Simulation summary

- full-Heusler Fe₂MnSi, uniaxially strained by -0.75% along [001]: MS0 density of states within about 0.2 eV of the Fermi energy 0.376 states/eV per atom, average Fermi velocity 2.137 10⁵ m/s, spin polarization near the Fermi level 99.98 %, maximum local spin moment 2.594 μ_B, strain-induced change in total energy -24.39 meV/atom, axial stress under uniaxial loading (tensile positive) 4.963 GPa
- MnP-type nickel monosilicide, biaxially strained by +4.5% in the (001) plane: BEEF-vdW V/N 12.8 Å3/atom [measured: unstrained NiSi (Pnma): volume = 12.10 Å³/atom (diffraction)]
- BiSb3STe5 in Pm, -1.2% uniaxial strain along [001]: r²SCAN+D3(BJ) calculated Eg^dir 0.297 eV
- Au₂BaGa₂ in I4/mmm: HSE12 V/N 23.5 Å3/atom